[TASK] Na2CuAuBr6 in P1, triclinic: computed TASK band gap indirectness (E_dir − Eg) = 0.06 eV
[r²SCAN0] CsPF6 in Pa-3, cubic: formation energy per atom = -3.1 eV per atom; vs expt.: CsPF6 (Fm-3m): formation enthalpy = -2379 kJ/mol (298 K)
[r²SCAN+rVV10] BaSeF in C2/m, monoclinic: total magnetic moment per atom = 0.0 μB/atom
[r²SCAN] ordered Hf0.5Zr0.5O in P-6, hexagonal: computed energy gap = 0.0 eV
[r²SCAN+U+rVV10] MnBr2 in P4_2/nmc, tetragonal: crystal density = 3.88 g/cm3; vs expt.: MnBr2 (CdI2 type, P-3m1): density = 4.385 g/cm³ (298 K, pycnometry in toluene)
[the learned potential PET-MAD, at its own relaxed structure and not DFT's] K3LiPbO4 in P-1, triclinic: volume from machine-learning force field relaxation without DFT refinement = 18.97 Å³/atom, ML-potential formation energy at its own relaxed geometry = -1.479 eV per atom, distance to the convex hull for the structure optimised solely with a machine-learnt potential = 38 meV/atom
[r²SCAN+rVV10] HgAu2S2 in Ibam: formation energy per atom = -0.1 eV per atom
[r²SCAN+rVV10] α-TiNBr in Pmmn, orthorhombic: crystal density = 4.31 g/cm3, cohesive energy (E_coh) = 5.37 eV per atom
[r²SCAN+U] Fe2OBr4 in C2/m, monoclinic: crystal density = 3.96 g/cm3, signed distance to the hull of all other phases (positive above) = 63 meV/atom
[r²SCAN] Sc4BeSi5 in P4/m, tetragonal: formation energy per atom = -0.6 eV per atom
[a study of an altermagnet's splitting in HSE06 (with r²SCAN+U's k-mesh correction)] LiNbO3-type MnSnO3: average altermagnetic spin splitting (HSE06) = 0.033 eV
[PBE] AgAsS2 in Pc, monoclinic: atomic volume = 22 Å³/atom; vs expt.: AgAsS2 (R-3): volume = 21.44 Å³/atom (diffraction)
[r²SCAN] Rb2PbThF8 in Pm: formation energy per atom = -3.5 eV per atom
[r²SCAN+rVV10] Dy4O4(BO3)Cl in P2_1/c, monoclinic: atomic volume = 14 Å³/atom
[r²SCAN] AgBi2VO6 in Cc, monoclinic: atomic volume = 15 Å³/atom
[HSE06] Sm2SnS5 in Pbam (remark: 4f levels left out): computed minimum direct band gap = 0.82 eV
[r²SCAN] Na6OTe2 in P-3m1, trigonal: ε_elec from r2SCAN = 4.33
[r²SCAN] Li3EuCu5 in R-3m, rhombohedral: atomic volume = 16 Å³/atom
[r²SCAN+rVV10] α-BiBr: formation energy per atom = -0.5 eV per atom
[r²SCAN+rVV10] AsTe2 in C2, monoclinic: crystal density = 5.68 g/cm3, signed distance to the hull of all other phases (positive above) = 39 meV/atom, cohesive energy (E_coh) = 2.66 eV per atom
[r²SCAN+U] Cr2B2O5 in Cmmm, orthorhombic: formation energy per atom = -2.2 eV per atom
[r²SCAN+U] tetragonal Ca3Mn2O7: atomic volume = 11 Å³/atom; vs expt.: Ca3Mn2O7 (Cmcm): volume = 11.21 Å³/atom (diffraction)
[r²SCAN] AlF3 in P4132: crystal density = 2.84 g/cm3, signed distance to the hull of all other phases (positive above) = 144 meV/atom, cohesive energy (E_coh) = 5.28 eV per atom; vs expt.: AlF3 (R-3c): density = 3.197 g/cm³ (293 K), cohesive energy = 510 kcal/mol (298 K)
[r²SCAN] EuScAl2O6 in Pmc21: modulus of rigidity (G) = 122 GPa, Young's modulus (Y) = 308 GPa